Simulation summary

compound & space group & system & theory & result & experiment \\
\hline
Ga2AlAs3 & Imm2 & (100) surface, 10.2 Å film & DFT-PBE & calculated band gap 0.84 eV & - \\
Mo$_3$RuSi$_8$ & Cmmm, #65 & - & PET-OMAD-S (machine-learned potential) & formation energy -0.25 eV per atom & - \\
Zr5Al2C3 & R-3m & neutral Al-on-Zr antisite (site 2 of 3), 30-atom cell & DFT-PBEsol & mean outward shift of the defect site's first shell of neighbours -0.009 Å; largest shift of a host atom 0.082 Å & - \\
cubic TiSrO$_3$ & Pm$\bar{3}$m, #221 & - & SevenNet-0+D3(BJ) (machine-learned potential) & volume 12.0 Å³ per atom & volume = 11.85 Å³/atom (diffraction) \\
Ta2MoCo & Fm-3m & (110) surface, 8.9 Å film & DFT (LDA) & magnetic moment 0.09 μB per atom & - \\
HfSi2N4 & Pm & neutral N vacancy (site 8 of 8), 28-atom cell, from the pure elements & DFT (LDA) & formation energy 5.23 eV & - \\
Ti$_2$ZrHfSi$_4$ & Pm, #6 & - & DFT-PBE & formation energy -0.81 eV per atom & - \\
ω-WB$_2$ & - & $\mathrm{Ta_{W}}$, 6.25% Ta & DFT-r2SCAN & density of states within about 0.4 eV of the Fermi level 0.262 states/eV per atom & - \\
(1 1 0) zinc blende SiC surface & - & 7.7 Å film, hydrogen-capped & PBE0@PBE & calculated smallest direct gap 3.792 eV & bulk SiC (cubic, F-43m): smallest direct gap = 6.0 eV (300 K) \\
(0 1 0) BiSbSeTe$_2$ surface & Cm, #8 & 4.2 Å film & WC & electron affinity 3.39 eV & - \\
NiCo$_2$Si$_6$ & P$\bar{3}$m1, #164 & - & DFT-r2SCAN & density of states within about 0.4 eV of the Fermi level 0.216 states/eV per atom & - \\
TiCu & P4/mmm & (110) surface, 9.3 Å film & DFT-PBEsol & density of states within about 0.2 eV of the Fermi level 1.387 states/eV per atom & - \\